Relaxed structures from a DFT study of cubic SrTiO3 (Pm-3m) with La on 6.25% of the Sr sites (1.0×10²¹ cm⁻³); periodic array of neutral dopants, at the undoped r2SCAN lattice

They can include metastable forms, forms that only their symmetry keeps from distorting, and reference structures, such as a clean host or a free molecule. Many lattices were held, and may come from another functional.

A doped cell (1 La, 48 O, 15 Sr and 16 Ti atoms), relaxed in r2SCAN on the undoped crystal's lattice:
80
Lattice="0 7.8133 7.8133 7.8133 0 7.8133 7.8133 7.8133 0" pbc="T T T"
La 0 0 0
O 1.92 1.92 0
Sr 3.907 3.907 0
O 5.893 5.893 0
O 1.92 0 1.92
O 0 1.92 1.92
O 7.813 5.893 1.92
O 5.893 7.813 1.92
Ti 1.963 1.963 1.963
Ti 5.85 5.85 1.963
Sr 3.907 0 3.907
Sr 0 3.907 3.907
Sr 3.907 3.907 3.907
Sr 7.813 3.907 3.907
O 5.865 5.865 3.904
O 9.762 5.865 3.904
Sr 3.907 7.813 3.907
Sr 7.813 7.813 3.913
O 5.865 9.762 3.904
O 9.762 9.762 3.904
O 5.893 0 5.893
O 7.813 1.92 5.893
Ti 5.85 1.963 5.85
O 5.865 3.904 5.865
O 9.762 3.904 5.865
O 0 5.893 5.893
Ti 1.963 5.85 5.85
O 3.904 5.865 5.865
Ti 5.865 5.865 5.865
O 7.813 5.861 5.861
Ti 9.761 5.865 5.865
O 11.723 5.865 5.865
O 1.92 7.813 5.893
O 5.861 7.813 5.861
O 9.766 7.813 5.861
O 3.904 9.762 5.865
Ti 5.865 9.761 5.865
O 7.813 9.766 5.861
Ti 9.761 9.761 5.865
O 11.723 9.762 5.865
O 5.865 11.723 5.865
O 9.762 11.723 5.865
O 5.893 1.92 7.813
Sr 3.907 3.907 7.813
Sr 7.813 3.913 7.813
O 1.92 5.893 7.813
O 5.861 5.861 7.813
O 9.766 5.861 7.813
Sr 3.913 7.813 7.813
Sr 7.813 7.813 7.813
Sr 11.714 7.813 7.813
O 5.861 9.766 7.813
O 9.766 9.766 7.813
Sr 7.813 11.714 7.813
O 5.865 3.904 9.762
O 9.762 3.904 9.762
O 3.904 5.865 9.762
Ti 5.865 5.865 9.761
O 7.813 5.861 9.766
Ti 9.761 5.865 9.761
O 11.723 5.865 9.762
O 5.861 7.813 9.766
O 9.766 7.813 9.766
O 3.904 9.762 9.762
Ti 5.865 9.761 9.761
O 7.813 9.766 9.766
Ti 9.761 9.761 9.761
O 11.723 9.762 9.762
Ti 13.664 9.776 9.776
O 5.865 11.723 9.762
O 9.762 11.723 9.762
Ti 9.776 13.664 9.776
O 5.865 5.865 11.723
O 9.762 5.865 11.723
Sr 7.813 7.813 11.714
O 5.865 9.762 11.723
O 9.762 9.762 11.723
Sr 11.72 11.72 11.72
Ti 9.776 9.776 13.664
Ti 13.664 13.664 13.664

A doped cell (1 La, 48 O, 15 Sr and 16 Ti atoms), relaxed in r2SCAN on the undoped crystal's lattice:
80
Lattice="0 7.8133 7.8133 7.8133 0 7.8133 7.8133 7.8133 0" pbc="T T T"
Ti 1.963 1.961 1.966
Ti 5.851 5.846 1.961
O 5.822 3.908 2.09
O 9.701 7.814 2.08
Sr 3.901 0 3.902
O 1.958 2.089 3.907
Sr 0.004 3.905 3.902
Sr 3.908 3.906 3.909
O 1.956 5.723 3.91
O 5.852 6.005 3.904
Sr 7.812 7.814 3.914
O 5.855 9.623 3.904
O 5.916 3.904 5.725
O 9.813 7.814 5.73
Ti 1.965 5.853 5.847
O 3.911 1.996 5.868
Ti 5.849 1.965 5.852
O 3.904 5.808 5.882
Ti 5.866 5.866 5.864
O 7.814 5.908 5.851
Ti 9.762 5.863 5.866
O 7.814 9.719 5.855
Ti 5.865 9.76 5.864
Ti 9.761 9.763 5.866
O 9.717 3.901 6.003
O 5.813 7.813 5.994
O 13.662 7.814 6.05
O 9.716 11.726 6.002
O 5.886 2.081 7.816
Sr 3.915 3.902 7.813
Sr 7.814 3.913 7.816
O 5.873 5.729 7.814
O 9.758 5.992 7.815
O 1.899 6.051 7.815
Sr 3.909 7.814 7.816
Sr 7.812 7.814 7.811
Sr 11.711 7.813 7.816
O 1.904 9.576 7.815
O 9.763 9.636 7.815
O 5.87 9.899 7.815
Sr 3.915 11.724 7.813
Sr 7.814 11.713 7.817
O 5.892 13.548 7.815
O 9.809 3.903 9.624
O 5.903 7.813 9.635
O 13.768 7.814 9.575
O 9.808 11.724 9.624
O 7.814 1.974 9.749
O 3.904 5.905 9.749
O 7.815 5.817 9.777
Ti 5.864 5.867 9.762
Ti 9.761 5.863 9.761
O 11.725 5.914 9.759
O 3.904 9.723 9.752
O 11.724 9.714 9.763
Ti 5.866 9.761 9.762
O 7.813 9.81 9.774
Ti 9.764 9.762 9.761
Ti 13.666 9.781 9.774
O 7.814 13.653 9.754
Ti 9.774 13.665 9.78
O 9.724 7.814 9.9
O 13.636 11.72 9.904
O 5.854 6.004 11.725
Sr 7.813 7.814 11.714
Sr 11.714 7.813 11.721
O 5.857 9.624 11.726
O 9.767 9.904 11.723
Sr 7.817 11.722 11.716
Sr 11.722 11.72 11.723
O 9.773 13.538 11.72
O 9.808 7.814 13.543
O 13.729 11.724 13.538
O 7.814 5.952 13.7
O 7.815 9.676 13.704
Ti 9.778 9.773 13.66
O 11.719 9.818 13.691
O 11.723 13.632 13.685
Ti 13.663 13.661 13.664
La 7.811 7.812 15.621
